First-principles data

HfZrO4 (P-4m2) was studied in HSE06 hybrid DFT, where its theoretical band gap equals 5.96 eV.
Within r2SCAN meta-GGA, SrRhAs (P213) is found to have a theoretical band gap of 0.00 eV.
tetragonal ScMgCu₂Sr₂Ba₂O₅TeSeF (P4/nmm) was studied in HSE06+D3, where its theoretical band gap equals 2.47 eV.
rhombohedral Sr₂NBr (R3̄m) was studied in r2SCAN meta-GGA, where its theoretical band gap equals 2.28 eV.
monoclinic Sn₃ZnO₇ (Cc) was studied in r2SCAN meta-GGA, where its theoretical band gap equals 1.60 eV.
Within HSE06 hybrid DFT, GaSb is found to have a theoretical band gap of 0.88 eV. Experiment gives it a band gap of 0.73 eV (298 K).
Within HSE06 hybrid DFT, hexagonal AlZr₂N (P6₃/mmc) is found to have a theoretical band gap of 0.00 eV.
NaTa(BO3)2 (R-3) was studied in HSE06 hybrid DFT, where its theoretical band gap equals 5.70 eV.
monoclinic MgCaAsN₃ (Cc) was studied in HSE06 hybrid DFT, where its theoretical band gap equals 4.21 eV.
monoclinic RhMg₄LiF₁₂ (P2₁) was studied in HSE06 hybrid DFT, where its theoretical band gap equals 4.05 eV.
cuprite (Cu₂O) was studied in HSE06+D3, where its theoretical band gap equals 2.07 eV. In the lab, it shows a band gap of 2.1 eV (298 K).
orthorhombic Al₁₃Zn₇Zr₆ (Cmmm) was studied in r2SCAN meta-GGA, where its theoretical band gap equals 0.00 eV.
trigonal SnAl₄CaSi₄O₁₆ (P3̄) was studied in HSE06 hybrid DFT, where its theoretical band gap equals 5.19 eV.
Within HSE06 hybrid DFT, trigonal Na₂Ga₂O₇B₂ (P3̄1c) is found to have a theoretical band gap of 5.50 eV.
orthorhombic Ga₁₃V₄₂BC₁₄ (Amm2) (NM calculation) was studied in r2SCAN meta-GGA, where its theoretical band gap equals 0.00 eV.
monoclinic Cu₂GeO₃ (Cc) was studied in DD-r2SCANH with spin-orbit coupling, where its theoretical band gap equals 1.75 eV.
Within HSE06 hybrid DFT, trigonal RhZn₂KSe₄ (P3̄m1) is found to have a theoretical band gap of 2.08 eV.
rhombohedral Be₂Sr₂O₃Te (R32) was studied in HSE06 hybrid DFT, where its theoretical band gap equals 3.76 eV.
CuSn2Sb3 (Cc) was studied in HSE06 hybrid DFT, where its theoretical band gap equals 0.00 eV.
rhombohedral Ba₂TeS (R3̄m) was studied in HSE06 hybrid DFT, where its theoretical band gap equals 2.35 eV.
triclinic Al₅GaAg₁₀F₂₈ (P1̄) was studied in r2SCAN+rVV10, where its theoretical band gap equals 2.12 eV.
Within r2SCAN meta-GGA, rhombohedral Ti₃Sc₅N₈ (R3̄m) is found to have a theoretical band gap of 0.00 eV.
hexagonal SnBa₃Te₅ (P6₃) was studied in r2SCAN+rVV10, where its theoretical band gap equals 0.00 eV.
orthorhombic ScLi₂O₂F (Pmmn) was studied in HSE06 hybrid DFT, where its theoretical band gap equals 6.19 eV.
Within HSEsol, tetragonal PtCs₂Br₂Cl₄ (I4/mmm) is found to have a theoretical band gap of 2.83 eV.
monoclinic InSbO₄ (P2₁/c) was studied in HSE06 hybrid DFT, where its theoretical band gap equals 2.74 eV.
Within HSE06 hybrid DFT, hexagonal MoTe (P6₃/m) is found to have a theoretical band gap of 0.33 eV.
orthorhombic MoTaKO₆ (Pnma) was studied in HSE06 hybrid DFT, where its theoretical band gap equals 3.98 eV.
Ba3Sc2Te2O12 (Pn-3m) was studied in HSE06 hybrid DFT, where its theoretical band gap equals 4.47 eV.
hexagonal TaNaS₂ (P6₃/mmc) was studied in r2SCAN meta-GGA, where its theoretical band gap equals 0.77 eV.
fergusonite NbLaO₄ was studied in r2SCAN+rVV10, where its theoretical band gap equals 4.21 eV. In experiments on it, the band gap is 4.35 eV (monoclinic fergusonite, powder, UV-vis diffuse reflectance).
Y3O2 (Immm) was studied in r2SCAN meta-GGA, where its theoretical band gap equals 0.00 eV.